DFT results

We ran r2SCAN on α-Ti in P63/mmc and found that its density of states within about 0.2 eV of the Fermi level is 0.902 states/eV per atom, its mean Fermi velocity is 3.158 10⁵ m/s, its Drude plasma energy (mean over directions) is 3.916 eV, its Drude plasma energy (in the basal plane) is 3.856 eV, its Drude plasma energy (along c) is 4.032 eV and its resistivity times mean free path, ρλ (mean over directions) is 11.98 10⁻¹⁶ Ω m². When it is measured, the plasma energy is 2.52 eV (Drude fit by eye to infrared optical constants). When Pt₂Si in I4/mmm, No. 139 (at a pressure of 4 GPa) is calculated with PBEsol, the density of states within about 0.2 eV of the Fermi level is 0.249 states/eV per atom, the mean Fermi velocity is 10.48 10⁵ m/s, the Drude plasma energy (mean over directions) is 7.269 eV, the Drude plasma energy (in the basal plane) is 6.075 eV, the Drude plasma energy (along c) is 9.205 eV and the resistivity times mean free path, ρλ (mean over directions) is 10.75 10⁻¹⁶ Ω m². When C15 LaAl₂ is calculated with WC, the density of states within about 0.2 eV of the Fermi level is 0.642 states/eV per atom. When SrPd₂P₂ in I4/mmm, No. 139 is calculated with PBEsol, the density of states within about 0.2 eV of the Fermi level is 0.366 states/eV per atom, the shear modulus (Hill average) is 56.87 GPa, the Young's modulus (Hill average) is 147.1 GPa, the elastic constant C11 is 187.8 GPa, the elastic constant C12 is 66.13 GPa and the elastic constant C13 is 90.86 GPa. When TaN in P6₃/mmc, No. 194 is calculated with SCAN, the density of states within about 0.2 eV of the Fermi level is 0.150 states/eV per atom and the mean Fermi velocity is 4.362 10⁵ m/s. We ran PW91 on LaIrSi3 in I4mm and found that its density of states within about 0.2 eV of the Fermi level is 0.327 states/eV per atom. We ran PBEsol on RuMo in R-3m, No. 166 (in the RuNi lattice) and found that its density of states within about 0.2 eV of the Fermi level is 0.851 states/eV per atom, its mean Fermi velocity is 6.926 10⁵ m/s, its Drude plasma energy (mean over directions) is 10.73 eV, its Drude plasma energy (in the basal plane) is 11.38 eV, its Drude plasma energy (along c) is 9.307 eV and its resistivity times mean free path, ρλ (mean over directions) is 3.739 10⁻¹⁶ Ω m². When B2 MgAg (in the MgHg lattice) is calculated with PBEsol+D3(BJ), the density of states within about 0.2 eV of the Fermi level is 0.299 states/eV per atom and the mean Fermi velocity is 12.54 10⁵ m/s. When MoTiN₂ in P-6m2, No. 187 (in the HfTiN₂ lattice) is calculated with LDA, the density of states within about 0.2 eV of the Fermi level is 0.667 states/eV per atom and the mean Fermi velocity is 3.265 10⁵ m/s. We ran PBEsol on CaZn₂Sb₂ in P-3m1, No. 164 (at a pressure of 1.5 GPa) and found that its density of states within about 0.2 eV of the Fermi level is 0.050 states/eV per atom. When B2 HfRu is calculated with PBE+SOC, the density of states within about 0.2 eV of the Fermi level is 0.217 states/eV per atom. We ran PBEsol on Ta₂Co in I4/mcm, No. 140 and found that its density of states within about 0.2 eV of the Fermi level is 0.824 states/eV per atom, its shear modulus (Hill average) is 84.26 GPa, its Young's modulus (Hill average) is 226.4 GPa, its elastic constant C11 is 369.9 GPa, its elastic constant C12 is 194.9 GPa and its elastic constant C13 is 160.2 GPa. When WC-type MoP is calculated with PW91, the density of states within about 0.2 eV of the Fermi level is 0.384 states/eV per atom and the mean Fermi velocity is 6.273 10⁵ m/s. We ran PBEsol on Ti₂CGe MAX phase (-1.5% [0001] uniaxial strain) and found that its density of states within about 0.2 eV of the Fermi level is 0.391 states/eV per atom, its energy relative to the unstrained cell is 2.448 meV/atom and its uniaxial stress, positive in tension is -3.976 GPa. We ran PBE on C15 LaPt₂ and found that its density of states within about 0.2 eV of the Fermi level is 0.371 states/eV per atom. We ran PBEsol on ordered Ta₀.₇₅Nb₀.₂₅C in P4/mmm, No. 123 and found that its density of states within about 0.2 eV of the Fermi level is 0.308 states/eV per atom, its shear modulus (Hill average) is 215.3 GPa, its Young's modulus (Hill average) is 533.3 GPa, its elastic constant C11 is 611.8 GPa, its elastic constant C12 is 278.4 GPa and its elastic constant C13 is 124.3 GPa. We ran optB88-vdW on SrZn5 in P6/mmm and found that its density of states within about 0.2 eV of the Fermi level is 0.396 states/eV per atom. We ran PBEsol on Hf3TiN4 in P4/mmm (on the lattice of Hf3ZrN4) and found that its density of states within about 0.2 eV of the Fermi level is 0.368 states/eV per atom. We ran PBEsol on ordered Zr₀.₅Ti₀.₅N in R3m, No. 160 and found that its density of states within about 0.2 eV of the Fermi level is 0.407 states/eV per atom, its mean Fermi velocity is 4.373 10⁵ m/s, its Drude plasma energy (mean over directions) is 4.238 eV, its Drude plasma energy (in the basal plane) is 4.319 eV, its Drude plasma energy (along c) is 4.073 eV and its resistivity times mean free path, ρλ (mean over directions) is 13.19 10⁻¹⁶ Ω m². When CuAl2 in P4/mmm is calculated with WC, the density of states within about 0.2 eV of the Fermi level is 0.296 states/eV per atom. We ran RPBE on ZrB₂ in P6/mmm, No. 191 (in the TaB₂ lattice) and found that its density of states within about 0.2 eV of the Fermi level is 0.099 states/eV per atom. When AlRu in P6₃/mmc, No. 194 is calculated with LDA (VWN), the density of states within about 0.2 eV of the Fermi level is 0.557 states/eV per atom and the mean Fermi velocity is 5.714 10⁵ m/s. We ran PBE on Ti₂CSn MAX phase and found that its density of states within about 0.2 eV of the Fermi level is 0.453 states/eV per atom. We ran revPBE on Pd₂Si in Fm-3m, No. 225 and found that its density of states within about 0.2 eV of the Fermi level is 0.579 states/eV per atom and its mean Fermi velocity is 5.644 10⁵ m/s.